Computed values

The (011) surface of ZnCrO4 (space group Cmcm) (no spin) was studied in r2SCAN meta-GGA, where its E_vac − E_VBM equals 7.96 eV. Within r2SCAN meta-GGA, the (10-12) face of hafnium niobium carbide HfNb2C3 (space group P-3m1) is found to have a surface energy σ of 1.66 J m-2. Within r2SCAN meta-GGA, the (100) face of magnesium zinc telluride MgZnTe2 (space group P-4m2) is found to have a surface energy σ of 0.34 J m-2. Within r²SCAN+rVV10, the TeSO4(11-1) surface (space group Cc) (another cut) (remark: may be polar) is found to have a surface energy σ of 0.67 J m-2. Within r2SCAN meta-GGA, the nickel silicide Ni2Si3 (space group P63/mmc) is found to have a crystallographic density D_x of 5.22 g cm⁻³, a formation energy with respect to competing phases of 15 meV/atom, an energy of cohesion of 5.05 eV atom⁻¹ and a density of states at the Fermi energy of 0.27 per eV per atom. wolframite-type ScTaO4 (space group P2/c) was studied in r²SCAN+rVV10, where its heat of formation equals -3.54 eV atom⁻¹. Within r2SCAN meta-GGA, Sc3Se2S2 (space group R-3m) is found to have a K_0 of 35 GPa. Within AMSET without the carriers' screening of phonons (r²SCAN's bands fitted to HSE06's, with spin-orbit coupling), Si3As4 (space group P-43m) is found to have a ratio of POP to total scattering rate for holes in the pristine crystal at T = 600 K of 45 %, an AMSET peak σS² along the most favorable axis divided by σS² along the least favorable axis at equal p-type doping and 600 K of 1.0, an AMSET best-axis power factor S²σ at optimal hole doping at 600 K of 135.7 μW/(cm K²), a hole conductivity σ_p from AMSET (10¹⁹ holes/cm³, 600 K) of 119 S/cm and a μ_h (p = 10¹⁹ cm⁻³, 600 K, AMSET) of 74 cm²/(V s). the hafnium tin oxide HfSnO4 (space group P2/c) was studied in r²SCAN+U, where its K_0 equals 198 GPa. The (110) surface of Nb3W (space group Fm-3m) was studied in r2SCAN meta-GGA, where its workfunction equals 4.59 eV. Within r2SCAN meta-GGA, NaInSi2O6 (space group C2/c) is found to have a rigidity modulus of 57 GPa and a Young's modulus E of 145 GPa. Ni3Bi2Se2 (space group C2/m) was studied in r²SCAN+rVV10, with independent particles, where its k (film, λ = 193 nm) equals 1.68 and its thin-film refractive index (n) at λ = 193 nm equals 1.13. Within r2SCAN meta-GGA, intermetallic LiBa2Rh (space group R3m) is found to have a minimum over directions of the phonon-limited resistivity ρ at 300 K (r2SCAN, with SOC correction if any) of 40.71 μΩ cm. the cesium vanadium oxide Cs4V2O7 (space group C2/m) was studied in r²SCAN+rVV10, where its heat of formation equals -2.53 eV atom⁻¹. the indium zirconium sulfide InZr2S4 (space group P2/m) was studied in G₀W₀@r²SCAN, where its G0W0 electron lifetime at 2 eV equals 2.05 fs, its single-shot GW inelastic MFP of excited electrons at 2 eV equals 0.9 nm, its single-shot GW inelastic MFP of excited electrons at 5 eV equals 0.6 nm, its inelastic lifetime τ of 2 eV holes in the G0W0 approximation equals 8.7 fs and its G0W0 hole inelastic mean free path at 2 eV equals 2.8 nm. Ti3Ge7O20 (space group Cmmm) was studied in r2SCAN meta-GGA, where its magnetic moment equals 0.00 μB/atom. Within r2SCAN meta-GGA, orthorhombic calcium manganite is found to have a rigidity modulus of 114 GPa and a Young's modulus E of 288 GPa. the alpha-BaZn2As2(111) surface was studied in r2SCAN meta-GGA, where its surface energy σ equals 0.68 J m-2. the cadmium aluminum oxide CdAl10O16 (space group R3m) (temperature: 300, mass of: Cd, mass: 65.4) was studied in Boltzmann equation in the hybrid HSE06, with Cd's mass set to 65.4, where its off-diagonal share of the phonon thermal conductivity at 300 K in an HSE06 BTE calculation with the mass of one atomic species changed equals 10.41 %, its relative contribution of four-phonon processes to the scattering of heat-carrying modes at 300 K, from the HSE06 Boltzmann transport equation with the atomic mass of one element modified equals 4.4 %, its phonon mean free path at 50% cumulative lattice thermal conductivity at 300 K (BTE, HSE06, one element's mass changed) equals 71.6 nm, its κ_lat(300 K) along the a axis from the BTE with HSE06 force constants and mass substitution on one element equals 11.11 W m⁻¹ K⁻¹, its HSE06 phonon thermal conductivity in the b direction at 300 K from Boltzmann transport theory with one element's mass artificially altered equals 11.11 W m⁻¹ K⁻¹ and its c-axis lattice thermal conductivity κ_l at T = 300 K from Boltzmann transport with the HSE06 hybrid functional and a modified mass for one element equals 13.24 W m⁻¹ K⁻¹. the sodium copper oxide Na4CuO3 (space group Cc) was studied in r²SCAN+U, where its thermal-conductivity-weighted median phonon mean free path Λ_50 at 300 K (Boltzmann transport, r2SCAN with Hubbard U) equals 1.6 nm and its four-phonon contribution to the total scattering rate of heat-carrying phonons at 300 K (BTE, r2SCAN+U) equals 25.7 %. ErSiO (space group R-3m) was studied in Boltzmann equation in r²SCAN, where its relative coherence contribution to the lattice thermal conductivity at 300 K (BTE, r2SCAN) equals 0.68 %, its lattice thermal conductivity anisotropy ratio κ_max/κ_min at 300 K (BTE, r2SCAN) equals 2.38, its minimum principal component of κ_ph(300 K) from the BTE at the r²SCAN level equals 7.61 W m⁻¹ K⁻¹, its r2SCAN Boltzmann-equation mean phonon linewidth relative to frequency at 300 K equals 1.10 %, its r2SCAN BTE lattice thermal conductivity at 300 K, averaged over x, y and z equals 14.58 W m⁻¹ K⁻¹ and its r²SCAN κ_l,avg at T = 300 K and grain size d = 20 nm equals 4.25 W m⁻¹ K⁻¹. CdAs2O6 (space group P-31m) was studied in a thermal average over PBEsol's bands (fitted to HSE06's), where its electron conductivity effective mass (HSE06) equals 0.300 m_0. BeSnAsP (space group I212121) (temperature: 300) was studied in r2SCAN meta-GGA, where its κ_L along c at 300 K (r2SCAN-BTE) equals 22.89 W m⁻¹ K⁻¹. The (0001) surface of KCdZn2(BO3)2F (space group P-31c) was studied in r²SCAN+rVV10, where its surface energy σ equals 0.51 J m-2. Within r2SCAN meta-GGA, the chalcopyrite lithium aluminum telluride(211) surface is found to have a surface energy σ of 0.47 J m-2. Within r2SCAN meta-GGA, 2H-cuprous ferrite is found to have a rigidity modulus of 49 GPa and a Young's modulus E of 134 GPa. Within HSE06 hybrid DFT, the lanthanum gallium oxide La3GaO6 (space group Cmc21) is found to have an aa component of the lattice thermal conductivity tensor at 300 K (phonon Boltzmann equation, DFT-HSE06) of 2.59 W m⁻¹ K⁻¹, a κ_L along b at 300 K (BTE, HSE06) of 2.04 W m⁻¹ K⁻¹, a HSE06 κ_ph(300 K) along the crystallographic c axis from the Peierls–Boltzmann equation of 3.55 W m⁻¹ K⁻¹, a HSE06 BTE mean free path Λ_50 at 50% thermal conductivity accumulation at 300 K of 36.5 nm, an isotropic average of κ_l at 300 K in the absence of isotopic disorder (HSE06 Boltzmann transport calculation) of 2.73 W m⁻¹ K⁻¹ and a relative contribution of four-phonon processes to the scattering of heat-carrying modes at 300 K, from the Boltzmann transport equation with HSE06 of 7.6 %. The (011) face of potassium beryllium oxide K2BeO2 (space group P21/c) was studied in r2SCAN meta-GGA, where its E_vac − E_VBM equals 2.42 eV. Within DD-r²SCANH with spin-orbit coupling, the aluminum tin oxide Al4SnO7 (space group Pmn21) is found to have a calculated VBM–CBM gap of 6.20 eV. Within evGW0 from r²SCAN, the strontium zinc oxide SrZn2O3 (space group Immm) is found to have an evGW0 direct band gap of 4.38 eV. Within rev-vdW-DF2, La4Ge2I3 (space group P-3m1) is found to have a cell volume per atom of 35.0 Å^3/atom. the gallium aluminum nitride GaAl2N3 (space group Cmc21) was studied in G0W0 with spin-orbit coupling, where its calculated VBM–CBM gap equals 5.36 eV. As measured, GaAl2N3 (alloy, P63mc) has a band gap of 4.87 eV (film, optical transmittance and reflectance).